SevenNet-0 (machine-learned potential) predicts that AlCNb₂ [R3̄m, no. 166] has an average volume per atom of 14.8 Å^3/atom.
PBE+D3(BJ) predicts that ordered WSe₁.₇₅Te₀.₂₅ [Pm, no. 6] (+1.6% (001) biaxial strain) has an average volume per atom of 21.0 Å^3/atom.
rSCAN predicts that rock-salt AsY ([001] axis strained uniaxially by -2.25%) has an average volume per atom of 24.2 Å^3/atom. In experiments on unstrained AsY (Fm-3m), the volume is 24.21 Å³/atom (diffraction).
DFT (PBEsol) predicts that Al₂GaIn₃Sb₆ [Cm, no. 8] (+1.6% (100) biaxial strain) has an average volume per atom of 32.5 Å^3/atom.
vdW-DF-cx predicts that LaO₃Y [P3m1, no. 156] (under 5 GPa) has an average volume per atom of 14.3 Å^3/atom.
GFN1-xTB (tight binding) predicts that AlB5As6 [Pm] (+1% biaxial strain in the (100) plane) has an average volume per atom of 14.6 Å^3/atom.
r2SCAN meta-GGA gives Ca3In [Fm-3m] (-1% biaxial strain in the (001) plane) an average volume per atom of 32.4 Å^3/atom.
PET-OMat-S (machine-learned potential) gives CaNiZn [Imma] (at 3 GPa) an average volume per atom of 16.9 Å^3/atom.
SevenNet-l3i5 (machine-learned potential) predicts that ordered CuIn₀.₂₅Ga₀.₇₅O₂ [P3̄m1, no. 164] (-2% (101̄0) biaxial strain) has an average volume per atom of 11.8 Å^3/atom.
PET-OMat-S (machine-learned potential) gives CeOTe [P3m1, no. 156] an average volume per atom of 25.4 Å^3/atom.
GFN1-xTB (tight binding) gives CGeSi₃ [R3m, no. 160] (+1.2% (0001) biaxial strain) an average volume per atom of 18.6 Å^3/atom.
DFT (PBEsol) gives ordered Mg₀.₁₂₅Zn₀.₁₂₅Hg₀.₇₅Se₀.₁₂₅S₀.₁₂₅Te₀.₇₅ [R3m, no. 160] (-0.75% (0001) biaxial strain) an average volume per atom of 31.2 Å^3/atom.